Relaxed structures from a DFT study of interstitial Ti in GeO2 (P42/mnm)

They can include metastable forms and reference structures, such as a clean host or a free molecule. Learned potentials proposed many of the starting structures, and made any amorphous part.

A periodic cell (Ge32O64Ti), relaxed in HSE06 with forces of up to 0.28 eV/Å left:
97
Lattice="0 8.8233 -5.7402 8.8233 0 -5.7402 -8.8233 0 -5.7402" pbc="T T T"
O 1.086 7.968 -15.556
O -1.321 7.431 -14.351
O 1.353 5.766 -14.328
Ge 0.023 8.806 -14.272
O 0.906 3.77 -12.985
O -0.899 5.261 -12.918
Ge -2.183 6.598 -12.909
Ge 2.228 6.61 -12.892
O 0.871 7.948 -12.857
O -3.507 7.964 -12.921
O 5.319 7.976 -12.893
O -1.337 3.024 -11.491
Ge -4.393 4.416 -11.489
Ge -0.014 4.426 -11.505
O -3.062 5.762 -11.481
O 1.352 5.774 -11.464
O 5.735 5.755 -11.472
O -5.736 7.42 -11.47
O -1.315 7.437 -11.48
O 3.1 7.447 -11.466
O 7.408 7.409 -11.451
Ge -4.179 8.782 -11.452
Ge 0.002 8.813 -11.452
Ge 4.411 8.816 -11.465
O -3.53 3.584 -10.053
Ge -2.258 2.235 -10.009
Ge 2.083 2.291 -9.992
O 0.806 3.617 -10.045
O 5.287 3.562 -10.037
O -5.239 5.238 -10.047
O -0.875 5.24 -10.049
O 3.55 5.246 -10.035
Ge -6.571 6.514 -9.976
Ge -2.132 6.594 -10.033
Ge 2.223 6.612 -10.046
Ge 6.557 6.589 -10.011
O -3.411 7.912 -10.017
O 0.889 7.968 -10.047
O 5.28 7.989 -10.017
O -1.007 0.848 -9.897
O -5.686 3.084 -8.687
Ge -4.453 0.005 -8.584
O -3.147 1.398 -8.558
O 5.703 1.394 -8.634
O 3.054 3.037 -8.589
O -1.352 3.065 -8.592
Ge -4.355 4.433 -8.593
Ge -0.018 4.422 -8.587
Ge 4.394 4.388 -8.624
Ge 8.797 4.456 -8.638
O 1.349 5.738 -8.629
O -3.041 5.751 -8.608
O 5.736 5.756 -8.588
O -5.64 7.37 -8.557
O -1.268 7.408 -8.58
O 3.123 7.411 -8.617
Ge -4.37 8.765 -8.593
O 1.215 1.389 -8.413
Ge -6.577 2.453 -7.276
O 1.013 7.978 -7.257
O 3.564 0.819 -7.17
Ge -2.184 2.211 -7.164
Ge 6.571 2.228 -7.194
O -3.511 3.574 -7.172
O 0.873 3.602 -7.16
O 5.263 3.562 -7.178
O 3.546 5.237 -7.173
O -5.253 5.256 -7.184
O -0.867 5.262 -7.152
Ge 2.2 6.546 -7.205
Ge -2.215 6.588 -7.182
O -5.335 0.776 -7.076
O -0.921 0.795 -7.126
Ge 2.202 2.183 -7.148
O -7.774 1.663 -6.321
O -5.723 3.131 -5.791
Ge 8.379 0.106 -5.731
O -3.032 1.379 -5.725
O 1.334 1.36 -5.727
O 5.763 1.353 -5.725
O 3.083 3.046 -5.743
O -1.326 3.052 -5.726
Ge -4.404 4.403 -5.74
Ge 0.01 4.414 -5.735
O 1.341 5.781 -5.718
Ti -6.959 0.212 -5.539
O -5.17 0.631 -4.345
O -0.864 0.824 -4.285
O 3.553 0.842 -4.301
Ge -2.179 2.215 -4.285
Ge 2.198 2.2 -4.343
O 0.874 3.601 -4.311
O -0.883 5.269 -4.312
O 1.364 1.414 -2.958
Ge 0.078 0.007 -2.867
O -1.334 3.061 -2.861
O -1.066 0.768 -1.549

A periodic cell (Ge32O64Ti, charge +4), relaxed in DD-RSH-CAM with forces of up to 0.21 eV/Å left:
97
Lattice="0 8.8233 -5.7402 8.8233 0 -5.7402 -8.8233 0 -5.7402" pbc="T T T"
O 0.971 8.094 -15.887
O -1.316 7.445 -14.375
O 1.312 5.798 -14.332
Ge -2.187 6.476 -13.003
O -3.487 7.948 -12.972
O 0.821 3.635 -12.923
O -0.847 5.283 -12.911
Ge 2.215 6.652 -12.907
O 0.851 8.026 -12.919
O 5.253 8.005 -12.929
O 1.295 1.461 -11.481
O -1.356 3.07 -11.481
O 3.023 3.106 -11.481
Ge -0.016 4.443 -11.481
Ge 4.395 4.474 -11.481
O -3.046 5.775 -11.481
O 1.33 5.814 -11.481
O 5.739 5.803 -11.48
O -5.729 7.261 -11.48
O 3.05 7.505 -11.481
O 7.438 7.461 -11.481
O -1.465 7.571 -11.481
Ge -2.917 8.63 -11.481
Ge 8.621 8.805 -11.481
Ge -2.245 2.23 -10.052
O 5.247 3.595 -10.058
O -0.847 5.283 -10.051
Ge 6.584 6.636 -10.052
Ge 2.215 6.652 -10.055
O -0.891 0.853 -10.03
Ge 2.147 2.415 -9.979
O -3.555 3.583 -10.038
O 0.822 3.636 -10.038
O -5.258 5.242 -10.04
O 3.537 5.283 -10.041
Ge -6.629 6.471 -10.011
Ge -2.187 6.476 -9.959
O -3.486 7.948 -9.989
O 0.851 8.026 -10.043
O 5.253 8.005 -10.033
Ge -0.003 0.045 -8.606
Ge 4.379 0.037 -8.597
O -3.089 1.399 -8.574
O 1.306 1.445 -8.602
O 5.735 1.399 -8.647
O -5.764 3.113 -8.631
O -1.348 3.094 -8.638
O 3.059 3.113 -8.591
O 7.475 3.094 -8.583
Ge -4.417 4.424 -8.6
Ge -0.019 4.445 -8.579
Ge 4.407 4.424 -8.621
Ge 8.805 4.445 -8.643
O -3.078 5.754 -8.578
O 1.312 5.799 -8.629
O 5.745 5.754 -8.644
O -1.316 7.445 -8.586
O -5.766 7.465 -8.641
O 3.057 7.465 -8.58
O -5.396 0.881 -7.201
O 3.536 0.878 -7.182
Ge 6.578 2.23 -7.169
Ge 2.213 2.253 -7.173
Ge -6.676 2.416 -7.243
Ge -2.184 2.353 -7.215
O -3.576 3.595 -7.163
O 0.848 3.597 -7.177
O 5.269 3.583 -7.183
O 3.566 5.242 -7.182
O -5.285 5.284 -7.18
O -0.879 5.283 -7.173
Ge 2.195 6.471 -7.21
Ge -2.239 6.636 -7.17
O -0.909 0.857 -7.143
O 0.972 8.095 -7.074
Ge 4.398 0.025 -5.741
Ti -6.178 0.149 -5.741
Ge 0.136 0.121 -5.741
O 1.368 1.427 -5.741
O 5.752 1.37 -5.741
O -3.052 1.501 -5.741
O -1.345 3.115 -5.741
O 3.064 3.081 -5.741
Ge -0.02 4.434 -5.74
Ge 4.419 4.392 -5.74
O 1.309 5.747 -5.74
O -5.395 0.88 -4.281
O -0.91 0.857 -4.339
O 3.536 0.878 -4.3
Ge 2.213 2.253 -4.309
Ge -2.185 2.353 -4.267
O 0.847 3.596 -4.304
O -0.879 5.284 -4.308
Ge -0.003 0.045 -2.876
Ge 4.379 0.037 -2.885
O 1.306 1.445 -2.88
O -0.89 0.853 -1.451

A periodic cell (Ge32O64Ti, charge +2), relaxed in DD-RSH-CAM:
97
Lattice="0 8.8233 -5.7402 8.8233 0 -5.7402 -8.8233 0 -5.7402" pbc="T T T"
O 0.995 8.061 -15.877
O -1.262 7.432 -14.394
O 1.316 5.759 -14.329
O -3.409 7.976 -13.044
O 0.844 3.616 -12.92
O -0.85 5.255 -12.912
Ge -2.13 6.577 -12.945
Ge 2.228 6.629 -12.91
O 0.881 7.992 -12.924
O 5.272 7.98 -12.913
O 1.345 1.474 -11.481
O -1.333 3.044 -11.481
O 3.071 3.085 -11.481
Ge -4.376 4.393 -11.481
Ge -0.005 4.434 -11.481
O -3.056 5.806 -11.48
O 1.355 5.785 -11.48
O 5.76 5.776 -11.481
O -5.752 7.122 -11.481
O -1.361 7.494 -11.481
O 3.076 7.463 -11.481
Ge -3.816 8.713 -11.481
Ge 4.414 8.821 -11.481
Ge 8.672 8.791 -11.481
Ge -2.221 2.21 -10.053
Ge 2.228 6.629 -10.051
O -0.86 0.834 -10.042
Ge 2.179 2.381 -9.971
O -3.528 3.567 -10.05
O 0.843 3.616 -10.042
O 5.285 3.56 -10.049
O -5.252 5.2 -10.033
O -0.85 5.255 -10.049
O 3.569 5.258 -10.04
Ge -6.638 6.415 -10.012
Ge -2.13 6.577 -10.016
Ge 6.609 6.605 -10.04
O 0.881 7.992 -10.037
O 5.273 7.98 -10.048
O -3.409 7.976 -9.918
O -5.759 3.106 -8.652
Ge 0.036 0.026 -8.609
Ge 4.388 0.013 -8.573
O -3.074 1.38 -8.604
O 1.294 1.437 -8.59
O 5.749 1.379 -8.617
O -1.336 3.053 -8.634
O 3.063 3.107 -8.569
O 7.488 3.054 -8.588
Ge -4.373 4.407 -8.602
Ge -0.027 4.409 -8.591
Ge 4.451 4.407 -8.619
O -3.038 5.761 -8.611
O 1.316 5.759 -8.632
O 5.785 5.761 -8.611
O -5.752 7.42 -8.641
O -1.262 7.432 -8.568
O 3.072 7.421 -8.58
O -5.442 0.899 -7.321
Ge -6.644 2.382 -7.25
O -0.854 0.845 -7.183
O 3.543 0.843 -7.161
Ge -2.152 2.245 -7.205
Ge 2.196 2.217 -7.159
Ge 6.603 2.21 -7.168
O -3.538 3.56 -7.172
O 0.847 3.572 -7.18
O 5.296 3.567 -7.171
O -0.88 5.245 -7.178
O 3.572 5.2 -7.188
O -5.254 5.258 -7.181
Ge 2.186 6.415 -7.209
Ge -2.215 6.605 -7.181
O 0.995 8.061 -7.083
Ge 0.022 0.018 -5.74
Ti -6.124 0.076 -5.741
O -2.941 1.413 -5.74
O 1.342 1.371 -5.741
O 5.771 1.352 -5.741
O -1.327 3.068 -5.74
O 3.067 3.052 -5.74
Ge -4.395 4.427 -5.74
Ge -0.033 4.385 -5.74
O 1.277 5.694 -5.741
O -1.352 7.435 -5.741
O -0.854 0.845 -4.298
O 3.543 0.843 -4.32
Ge -2.152 2.245 -4.275
Ge 2.196 2.217 -4.322
O 0.847 3.572 -4.301
O -0.88 5.245 -4.303
O -5.442 0.899 -4.16
Ge 0.036 0.026 -2.872
Ge 4.389 0.013 -2.908
O 1.294 1.437 -2.891
Ge -0.027 4.41 -2.89
O -0.86 0.834 -1.439

A periodic cell (Ge32O64Ti, charge +1, net moment 1 μB), relaxed in DD-RSH-CAM:
97
Lattice="0 8.8233 -5.7402 8.8233 0 -5.7402 -8.8233 0 -5.7402" pbc="T T T"
O 0.973 8.059 -15.87
O -1.247 7.423 -14.4
O 1.32 5.76 -14.337
O -3.37 7.98 -13.066
O 0.851 3.622 -12.926
O -0.85 5.255 -12.911
Ge -2.132 6.585 -12.949
Ge 2.233 6.629 -12.913
O 0.887 7.987 -12.923
O 5.269 7.986 -12.915
O 1.296 1.511 -11.481
O -1.329 3.048 -11.481
O 3.069 3.089 -11.481
Ge -4.376 4.399 -11.481
Ge 0.004 4.431 -11.481
O -3.056 5.807 -11.48
O 1.358 5.785 -11.48
O 5.759 5.776 -11.481
O -5.783 7.071 -11.481
O -1.343 7.484 -11.481
O 3.08 7.462 -11.481
Ge -3.845 8.7 -11.481
Ge 8.677 8.811 -11.481
Ge -2.215 2.211 -10.052
O -3.523 3.564 -10.052
O -0.85 5.255 -10.05
O -0.871 0.836 -10.04
Ge 2.182 2.357 -9.974
O 0.851 3.622 -10.036
O 5.284 3.556 -10.049
O -5.247 5.189 -10.027
O 3.571 5.258 -10.04
Ge -6.632 6.418 -10.026
Ge -2.132 6.585 -10.013
Ge 2.233 6.629 -10.048
Ge 6.607 6.61 -10.039
O 0.887 7.987 -10.038
O 5.269 7.986 -10.045
O 3.395 0.942 -9.856
O -3.369 7.98 -9.896
O -5.776 3.123 -8.657
Ge 0.041 0.018 -8.614
Ge 4.381 0.026 -8.591
O -3.066 1.387 -8.611
O 1.282 1.438 -8.583
O 5.758 1.387 -8.61
O -1.334 3.056 -8.629
O 3.046 3.123 -8.564
O 7.489 3.056 -8.593
Ge -4.375 4.401 -8.602
Ge -0.024 4.41 -8.592
Ge 4.449 4.401 -8.619
O -3.036 5.753 -8.607
O 1.32 5.76 -8.624
O 5.788 5.753 -8.614
O -5.751 7.418 -8.642
O -1.248 7.423 -8.562
O 3.072 7.419 -8.579
O -5.429 0.942 -7.366
O -0.846 0.838 -7.187
O 3.544 0.848 -7.154
Ge -2.151 2.232 -7.202
Ge 2.196 2.217 -7.16
Ge 6.608 2.211 -7.169
Ge -6.642 2.358 -7.247
O -3.54 3.556 -7.172
O 0.841 3.567 -7.18
O 5.301 3.564 -7.169
O -0.888 5.242 -7.181
O 3.577 5.19 -7.194
O -5.252 5.258 -7.181
Ge 2.191 6.418 -7.195
Ge -2.217 6.61 -7.182
O 0.973 8.059 -7.09
Ge 0.021 0.012 -5.741
Ge 4.416 0 -5.74
Ti -6.151 0.084 -5.741
O -2.909 1.399 -5.74
O 1.34 1.371 -5.741
O 5.774 1.356 -5.741
O -1.324 3.071 -5.741
O 3.064 3.055 -5.741
Ge -4.4 4.419 -5.74
Ge -0.04 4.383 -5.741
O 1.251 5.673 -5.741
O -1.356 7.443 -5.741
O -0.846 0.838 -4.294
O 3.544 0.848 -4.327
Ge -2.151 2.233 -4.279
Ge 2.196 2.217 -4.321
O 0.841 3.567 -4.301
O -0.888 5.242 -4.301
Ge 0.041 0.019 -2.867
Ge 4.381 0.027 -2.89
O 1.282 1.438 -2.899
Ge -0.024 4.41 -2.889
O -0.871 0.836 -1.442

A periodic cell (Ge32O64Ti), relaxed in DD-RSH-CAM with forces of up to 0.21 eV/Å left:
97
Lattice="0 8.8233 -5.7402 8.8233 0 -5.7402 -8.8233 0 -5.7402" pbc="T T T"
O 1.093 7.971 -15.541
O -1.328 7.432 -14.352
O 1.362 5.758 -14.325
Ge 0.028 8.808 -14.266
O 0.886 3.76 -12.982
O -0.89 5.269 -12.918
Ge -2.182 6.599 -12.909
Ge 2.231 6.608 -12.892
O 0.866 7.946 -12.854
O -3.509 7.955 -12.918
O 5.309 7.97 -12.896
O -1.347 3.034 -11.492
Ge -4.39 4.418 -11.488
Ge -0.018 4.433 -11.503
O 5.74 5.748 -11.471
O -3.051 5.755 -11.484
O 1.361 5.772 -11.466
O -5.763 7.423 -11.469
O -1.32 7.437 -11.479
O 3.092 7.447 -11.465
O 7.392 7.417 -11.452
Ge -4.171 8.786 -11.455
Ge 0.002 8.81 -11.451
Ge 4.411 8.815 -11.466
O -3.537 3.577 -10.053
O -5.232 5.243 -10.05
Ge -2.255 2.234 -10.01
Ge 2.073 2.303 -9.985
O 0.798 3.621 -10.044
O 5.273 3.557 -10.035
O -0.87 5.25 -10.048
O 3.557 5.245 -10.034
Ge -6.573 6.511 -9.972
Ge -2.134 6.596 -10.034
Ge 2.224 6.609 -10.044
Ge 6.557 6.589 -10.013
O -3.416 7.901 -10.023
O 0.882 7.966 -10.046
O 5.273 7.983 -10.019
O -0.996 0.852 -9.901
O -5.697 3.091 -8.683
Ge -4.448 0 -8.585
O -3.132 1.395 -8.559
O 5.715 1.388 -8.633
O 3.04 3.043 -8.585
O -1.36 3.068 -8.592
O 7.475 3.066 -8.604
Ge -4.354 4.435 -8.599
Ge -0.02 4.426 -8.588
Ge 4.394 4.39 -8.621
Ge 8.797 4.455 -8.635
O -3.034 5.748 -8.605
O 1.356 5.735 -8.628
O 5.745 5.754 -8.592
O -5.644 7.369 -8.555
O -1.282 7.41 -8.579
O 3.12 7.41 -8.62
Ge -4.368 8.76 -8.595
O 1.218 1.39 -8.401
Ge -6.582 2.464 -7.276
O 1.016 7.974 -7.269
O 3.571 0.819 -7.17
Ge -2.183 2.212 -7.165
Ge 6.571 2.228 -7.194
O -3.52 3.571 -7.175
O 0.857 3.605 -7.157
O 5.253 3.558 -7.178
O 3.554 5.24 -7.169
O -5.24 5.259 -7.187
O -0.863 5.265 -7.156
Ge 2.2 6.546 -7.207
Ge -2.217 6.587 -7.18
O -5.308 0.768 -7.081
O -0.912 0.796 -7.123
Ge 2.199 2.183 -7.143
O -7.75 1.645 -6.337
O -5.732 3.145 -5.802
Ge 8.361 0.105 -5.733
O -3.019 1.375 -5.726
O 1.344 1.358 -5.725
O 5.77 1.351 -5.726
O 3.074 3.048 -5.743
O -1.336 3.056 -5.725
Ge -4.405 4.402 -5.741
Ge 0.007 4.418 -5.734
O 1.343 5.781 -5.718
Ti -6.972 0.222 -5.533
O -5.157 0.614 -4.349
O -0.853 0.824 -4.286
O 3.564 0.844 -4.301
Ge -2.18 2.214 -4.285
Ge 2.2 2.201 -4.344
O 0.86 3.602 -4.311
O -0.876 5.272 -4.308
O 1.374 1.415 -2.968
Ge 0.083 0.009 -2.865
O -1.052 0.779 -1.548

A periodic cell (Ge32O64Ti, charge +3, net moment 1 μB), relaxed in HSE06 with forces of up to 0.12 eV/Å left:
97
Lattice="0 8.8233 -5.7402 8.8233 0 -5.7402 -8.8233 0 -5.7402" pbc="T T T"
O 0.86 8.055 -15.898
O -1.308 7.459 -14.38
O 1.325 5.775 -14.347
O 0.851 3.656 -12.926
O -0.855 5.284 -12.923
Ge -2.148 6.611 -12.915
Ge 2.221 6.634 -12.911
O -3.477 7.965 -12.932
O 0.893 7.994 -12.936
O 5.264 7.957 -12.931
O 1.268 1.604 -11.481
O -1.339 3.06 -11.481
O 3.095 3.105 -11.481
Ge -4.339 4.361 -11.481
Ge 4.438 4.446 -11.481
Ge -0.035 4.464 -11.481
O -3.037 5.767 -11.481
O 1.349 5.793 -11.481
O 5.743 5.756 -11.481
O -5.641 7.226 -11.481
O 7.38 7.402 -11.481
O -1.321 7.494 -11.481
O 3.081 7.472 -11.481
Ti -6.605 8.822 -11.481
Ge 4.414 8.813 -11.481
Ge 8.458 8.77 -11.481
O 5.307 3.564 -10.059
Ge 2.221 6.634 -10.05
O -0.903 0.864 -10.03
Ge -2.228 2.217 -10.046
Ge 2.175 2.436 -10.006
O -3.521 3.543 -10.038
O 0.85 3.656 -10.035
O -5.224 5.17 -10.036
O -0.855 5.284 -10.038
O 3.563 5.262 -10.029
Ge -6.547 6.387 -10.006
Ge -2.148 6.611 -10.046
Ge 6.577 6.576 -10.018
O -3.476 7.965 -10.029
O 0.893 7.994 -10.025
O 5.264 7.957 -10.03
O 1.386 1.384 -8.665
O -5.764 7.444 -8.667
Ge 0.027 0.014 -8.613
O -3.071 1.369 -8.581
O -5.701 3.052 -8.615
O -1.324 3.068 -8.633
O 3.122 3.052 -8.607
O 7.499 3.068 -8.588
Ge -4.349 4.392 -8.588
Ge -0.027 4.434 -8.588
Ge 4.474 4.392 -8.634
Ge 8.797 4.434 -8.633
O -3.052 5.759 -8.633
O 1.325 5.775 -8.614
O 5.771 5.759 -8.588
O 3.059 7.444 -8.554
O -1.308 7.459 -8.582
Ge -4.403 8.813 -8.612
Ge 4.42 8.814 -8.609
O 3.553 0.832 -7.196
O -0.818 0.869 -7.191
Ge -2.131 2.25 -7.204
Ge 2.225 2.193 -7.171
Ge 6.595 2.216 -7.175
Ge -6.648 2.435 -7.215
O 5.303 3.543 -7.183
O -3.517 3.564 -7.163
O 0.885 3.567 -7.191
O 3.599 5.17 -7.185
O -5.261 5.261 -7.193
O -0.859 5.263 -7.163
Ge 2.277 6.387 -7.216
Ge -2.246 6.576 -7.204
O -5.244 0.776 -7.065
O 0.86 8.055 -7.063
Ge 0.033 0.013 -5.74
Ge -4.019 0.058 -5.74
O 5.768 1.333 -5.741
O -2.936 1.424 -5.741
O 1.366 1.355 -5.74
O 3.098 3.033 -5.741
O -1.297 3.069 -5.74
Ge 0.008 4.382 -5.741
O 1.354 5.725 -5.741
O -5.243 0.775 -4.416
O 3.553 0.832 -4.286
O -0.818 0.869 -4.29
Ge -2.131 2.25 -4.277
Ge 2.225 2.193 -4.31
O 0.885 3.567 -4.29
O -0.859 5.263 -4.318
Ge 0.027 0.014 -2.868
O -3.071 1.368 -2.9
O 1.386 1.383 -2.816
O -0.903 0.865 -1.452

A periodic cell (Ge32O64Ti, charge +3, net moment 1 μB), relaxed in DD-RSH-CAM with forces of up to 0.15 eV/Å left:
97
Lattice="0 8.8233 -5.7402 8.8233 0 -5.7402 -8.8233 0 -5.7402" pbc="T T T"
O 0.84 8.075 -15.905
O 1.334 5.769 -14.352
O -1.312 7.458 -14.379
Ge -4.398 8.809 -14.346
O 0.846 3.659 -12.926
O -0.85 5.282 -12.923
Ge -2.145 6.609 -12.916
Ge 2.22 6.634 -12.913
O -3.47 7.969 -12.925
O 0.89 7.996 -12.939
O 5.259 7.957 -12.932
O 1.296 1.609 -11.481
O -1.346 3.062 -11.481
O 3.093 3.118 -11.481
Ge -4.335 4.355 -11.481
Ge 4.442 4.448 -11.481
Ge -0.035 4.465 -11.481
O -3.03 5.767 -11.481
O 1.354 5.798 -11.481
O 5.748 5.757 -11.481
O -5.671 7.223 -11.481
O 7.365 7.402 -11.481
O -1.321 7.489 -11.481
O 3.075 7.47 -11.481
Ge 4.41 8.813 -11.481
Ge 8.433 8.767 -11.481
O 5.306 3.568 -10.058
O -0.915 0.863 -10.033
Ge -2.231 2.219 -10.047
Ge 2.17 2.446 -10.01
O -3.523 3.544 -10.037
O 0.846 3.66 -10.035
O -5.215 5.163 -10.038
O -0.851 5.282 -10.038
O 3.57 5.262 -10.029
Ge -6.535 6.37 -10.005
Ge -2.145 6.609 -10.045
Ge 2.22 6.634 -10.048
Ge 6.576 6.573 -10.014
O -3.469 7.969 -10.036
O 0.89 7.996 -10.023
O 5.259 7.957 -10.03
O 1.387 1.395 -8.668
O -5.764 7.434 -8.669
Ge 0.024 0.019 -8.613
O -3.067 1.372 -8.581
O -5.71 3.056 -8.611
O -1.33 3.068 -8.632
O 3.114 3.056 -8.61
O 7.493 3.067 -8.59
Ge -4.348 4.391 -8.585
Ge -0.027 4.433 -8.588
Ge 4.476 4.391 -8.636
Ge 8.796 4.433 -8.633
O -3.048 5.758 -8.634
O 1.334 5.769 -8.61
O 5.776 5.758 -8.588
O 3.059 7.434 -8.552
O -1.312 7.458 -8.582
Ge -4.398 8.809 -8.615
O 3.557 0.828 -7.201
O -0.814 0.869 -7.19
Ge 2.226 2.192 -7.172
Ge 6.592 2.219 -7.174
Ge -2.129 2.252 -7.204
Ge -6.652 2.446 -7.212
O 5.301 3.544 -7.184
O -3.518 3.568 -7.163
O 0.88 3.567 -7.191
O 3.608 5.163 -7.183
O -5.253 5.262 -7.192
O -0.857 5.26 -7.163
Ge 2.289 6.37 -7.217
Ge -2.248 6.573 -7.207
O -5.236 0.76 -7.056
O 0.839 8.075 -7.056
Ti -6.612 0 -5.74
Ge 0.036 0.014 -5.74
Ge -4.007 0.068 -5.74
O 5.763 1.337 -5.74
O -2.923 1.423 -5.741
O 1.372 1.357 -5.74
O 3.096 3.027 -5.741
O -1.299 3.069 -5.741
Ge 0.006 4.38 -5.741
O 1.362 5.715 -5.741
O -5.235 0.759 -4.425
O 3.557 0.828 -4.281
O -0.814 0.869 -4.291
Ge 2.226 2.192 -4.309
Ge -2.129 2.252 -4.277
O 0.88 3.567 -4.29
O -0.857 5.26 -4.319
Ge 0.024 0.019 -2.868
O -3.067 1.372 -2.9
O 1.387 1.395 -2.814
O -0.915 0.863 -1.449

A periodic cell (Ge32O64Ti, charge +4), relaxed in DD-RSH-CAM:
97
Lattice="0 8.8233 -5.7402 8.8233 0 -5.7402 -8.8233 0 -5.7402" pbc="T T T"
O 0.987 7.946 -15.762
O -1.323 7.423 -14.386
Ge 0.033 8.787 -14.336
O 0.847 3.582 -12.921
O -0.86 5.239 -12.923
Ge -2.167 6.594 -12.908
Ge 2.199 6.572 -12.912
O 0.876 7.946 -12.92
O -3.521 7.972 -12.929
O 5.32 7.962 -12.884
O 1.317 1.559 -11.481
O -1.371 3.046 -11.48
Ge -0.009 4.431 -11.48
O 1.346 5.744 -11.48
O -3.059 5.756 -11.48
O -5.702 7.358 -11.48
O 3.047 7.397 -11.48
O -1.341 7.453 -11.48
Ti -7.051 8.676 -11.479
Ge 4.284 8.701 -11.48
Ge 0.013 8.799 -11.48
Ge -2.167 6.594 -10.052
O 5.319 7.962 -10.076
O -0.925 0.875 -9.986
Ge -2.228 2.345 -9.957
Ge 2.217 2.353 -10.009
O -3.563 3.541 -10.05
O 5.292 3.543 -10.048
O 0.847 3.582 -10.039
O -5.235 5.186 -10.037
O -0.86 5.239 -10.037
O 3.561 5.224 -10.044
Ge -6.559 6.408 -9.977
Ge 6.594 6.474 -10.004
Ge 2.2 6.572 -10.048
O 0.876 7.946 -10.039
O -3.521 7.972 -10.031
O -3.097 1.377 -8.586
O 1.356 1.359 -8.64
O 5.726 1.377 -8.634
O -5.723 3.025 -8.629
O 3.1 3.025 -8.591
O -1.336 3.07 -8.577
Ge -4.393 4.378 -8.577
Ge 0.003 4.4 -8.598
Ge 4.431 4.378 -8.643
O -7.472 5.711 -8.59
O -3.064 5.73 -8.639
O 1.352 5.711 -8.629
O 5.76 5.73 -8.581
O -5.717 7.379 -8.601
O -1.323 7.423 -8.573
O 3.106 7.379 -8.618
Ge -4.411 8.777 -8.605
Ge 0.033 8.787 -8.623
Ge 4.413 8.778 -8.614
Ge 6.595 2.345 -7.263
O -0.841 0.819 -7.187
O 3.563 0.797 -7.175
Ge -2.173 2.188 -7.169
Ge 2.198 2.172 -7.165
Ge -6.606 2.353 -7.211
O -3.531 3.543 -7.171
O 0.876 3.541 -7.18
O 5.26 3.541 -7.17
O -5.263 5.224 -7.176
O -0.839 5.228 -7.162
O 3.588 5.186 -7.183
Ge 2.264 6.409 -7.243
Ge -2.23 6.474 -7.215
O 0.987 7.947 -7.197
O -5.385 0.728 -7.073
Ge -4.211 0.018 -5.74
Ge 7.345 0.196 -5.74
O 5.884 1.243 -5.74
O 1.362 1.319 -5.74
O -3.029 1.363 -5.739
O -1.326 3.019 -5.74
O 3.084 3.008 -5.74
O -5.723 3.074 -5.74
Ge 0.017 4.35 -5.74
Ge -4.392 4.39 -5.74
Ge 4.427 4.381 -5.74
O -3.066 5.712 -5.74
O 1.391 5.716 -5.74
O -1.366 7.331 -5.74
O -5.386 0.727 -4.408
O -0.841 0.819 -4.293
O 3.563 0.797 -4.305
Ge -2.172 2.188 -4.31
Ge 2.198 2.172 -4.314
O 0.875 3.541 -4.299
O -0.839 5.228 -4.317
O -1.337 3.07 -2.902
Ge 0.003 4.4 -2.881
O 1.356 1.36 -2.839
O -0.925 0.875 -1.494
